First-principles data

compound	symmetry	functional	remark	result	lab value
C4H10N2O2	Pnma	HSE06	-	calculated Eg (direct) 6.12 eV; calculated SOC-corrected band gap 6.12 eV	-
ZnAs2F8	C2/c	r2SCAN+rVV10	-	calculated Eg (direct) 5.32 eV	-
Ag6Si2O7	P2/c	HSE06	-	calculated Eg (direct) 1.76 eV; calculated SOC-corrected band gap 1.44 eV	-
BaCa3Se4	P63/mmc	HSE06	-	calculated Eg (direct) 3.53 eV; calculated SOC-corrected band gap 2.63 eV	-
BaAg2GeS4	I222	HSE06	-	calculated Eg (direct) 1.80 eV; calculated SOC-corrected band gap 1.66 eV	BaAg2GeS4 (I-42m): band gap = 2.02 eV (powder, UV-Vis-NIR diffuse reflectance)
Tl6CdCl8	Fm-3m	r2SCAN+rVV10	-	calculated Eg (direct) 2.75 eV; calculated SOC-corrected band gap 2.53 eV	-
CuMg2V2O8	P21/c	r2SCAN	-	calculated Eg (direct) 1.36 eV	-
Sc2Se3	C2/c	HSE06	-	calculated Eg (direct) 1.62 eV; calculated SOC-corrected band gap 1.25 eV; calculated SOC-corrected minimum direct gap 1.61 eV	Sc2Se3 (Fddd): band gap = 2.13 eV
Pm2TeS2	P-3m1	HSE06	4f levels left out	calculated Eg (direct) 2.76 eV; calculated SOC-corrected band gap 2.27 eV; calculated SOC-corrected minimum direct gap 2.65 eV	-
Li2SnCl6	P-31m	HSE06	-	calculated Eg (direct) 4.32 eV; calculated SOC-corrected band gap 4.31 eV; calculated SOC-corrected minimum direct gap 4.31 eV	-
Ta3Sb(PO4)6	R3	HSE06	-	calculated Eg (direct) 3.58 eV; calculated SOC-corrected band gap 3.51 eV; calculated SOC-corrected minimum direct gap 3.51 eV	-
C15H14Br2O4	P-1	HSE06	-	calculated Eg (direct) 3.43 eV; calculated SOC-corrected band gap 3.39 eV	-